{"formula": "La2Te3", "sg": "Fddd", "xc": "r2SCAN+rVV10", "bulk modulus [GPa]": 28}
{"formula": "tetragonal YAgSn2", "sg": "P4/mmm", "xc": "r2SCAN", "bulk modulus [GPa]": 70}
{"formula": "CdZnSn2O6", "sg": "Pmc21", "xc": "r2SCAN", "bulk modulus [GPa]": 183}
{"formula": "kesterite Cu2CdGeS4", "sg": "I-4", "xc": "r2SCAN+rVV10", "bulk modulus [GPa]": 80}
{"formula": "orthorhombic In2AlO4F", "sg": "Pnma", "xc": "r2SCAN+rVV10", "bulk modulus [GPa]": 171}
{"formula": "triclinic PdHf15O32", "sg": "P1", "xc": "r2SCAN", "bulk modulus [GPa]": 219}
{"formula": "hexagonal HfTiCu", "sg": "P6_3/mmc", "xc": "r2SCAN", "bulk modulus [GPa]": 123}
{"formula": "orthorhombic La2Rh4Pb3", "sg": "Cmce", "xc": "r2SCAN+rVV10", "bulk modulus [GPa]": 115}
{"formula": "Re2BC", "sg": "P-3m1", "xc": "PBEsol", "bulk modulus [GPa]": 408}
{"formula": "hexagonal VAs", "sg": "P6_3/mmc", "xc": "r2SCAN+rVV10", "bulk modulus [GPa]": 113}
{"formula": "monoclinic CuSi2O5", "sg": "P2/m", "xc": "r2SCAN+U+rVV10", "bulk modulus [GPa]": 59}
{"formula": "orthorhombic HfMoCo2Si2", "sg": "Pmc2_1", "xc": "r2SCAN+rVV10", "bulk modulus [GPa]": 224}
{"formula": "clinopyroxene NaTiSi2O6", "xc": "r2SCAN", "bulk modulus [GPa]": 113, "lab value": "bulk modulus 115.9 GPa (single crystal, high-pressure single-crystal X-ray diffraction)"}
{"formula": "TaMoN2", "sg": "P63/mmc", "xc": "r2SCAN", "bulk modulus [GPa]": 360}
{"formula": "hexagonal YNbN2", "sg": "P6_3/mmc", "xc": "r2SCAN", "bulk modulus [GPa]": 247}
{"formula": "AsTe3", "sg": "P1", "xc": "r2SCAN+rVV10", "bulk modulus [GPa]": 21}